crystal & space group & case & theory & result & experimental value \\
\hline
YTa$_2$B$_2$ & Cmmm, orthorhombic & - & DFT-r2SCAN & volume 15.0 Å³ per atom & - \\
Y2AuIn & P4/mmm & - & DFT-PBE & calculated band gap 0.00 eV & - \\
SrFe2Se4 & Ama2 & - & r2SCAN+rVV10 & density 4.73 g/cm³; cohesive energy 4.16 eV/atom & - \\
Cs$_2$NiO$_2$ & I4/mmm, tetragonal & - & DFT-r2SCAN & density 4.50 g/cm³; energy above competing phases -52 meV/atom; cohesive energy 3.64 eV/atom & - \\
monoclinic HNaO$_{4}$Sc$_{2}$ & P2$_{1}$/m & - & DFT-r2SCAN & density 3.35 g/cm³; cohesive energy 5.79 eV/atom & - \\
thorium tritelluride & P2$_1$/m, monoclinic & - & rev-vdW-DF2 & formation energy -0.95 eV per atom & - \\
CdCl2-type nickel dichloride & - & - & r2SCAN+rVV10 & formation energy -1.11 eV per atom & formation enthalpy -305.3 kJ/mol (298 K) \\
LiSrSb & P6$_3$/mmc, hexagonal & - & DFT-r2SCAN & density 4.25 g/cm³; energy above competing phases 7 meV/atom; cohesive energy 3.10 eV/atom & - \\
α-BiBO & - & - & DFT-r2SCAN & formation energy -2.24 eV per atom & - \\
Nb$_2$N$_3$ & Pnma, orthorhombic & - & DFT-PBE & shear modulus 115 GPa; Young's modulus 307 GPa & - \\
Sc$_3$C$_2$Cl & P-3m1, trigonal & - & DFT-r2SCAN & net magnetic moment 0.00 μB per atom & - \\
Ru$_7$B$_3$ & P6$_3$mc, hexagonal & compare: mixture & DFT (LDA) & volume in LDA 10.99 Å³ per atom; formation energy in LDA -0.125 eV per atom & volume 11.37 Å³/atom (diffraction) \\
DyWB$_3$ & P2$_1$/m, monoclinic & - & DFT-PBE & formation energy -0.59 eV per atom & - \\
Cr$_2$GaN MAX phase & - & - & r2SCAN+rVV10 & density 6.77 g/cm³; energy above competing phases 31 meV/atom; cohesive energy 4.33 eV/atom; states at Fermi level 0.48 per eV per atom & density 6.82 g/cm³ (theoretical density from lattice parameters) \\
RbCrTe$_2$ & R3m, rhombohedral & - & r2SCAN+rVV10 & formation energy -0.79 eV per atom & - \\
LiCo$_2$F$_5$ & I4$_1$/amd, tetragonal & - & r2SCAN+U & formation energy -2.48 eV per atom & - \\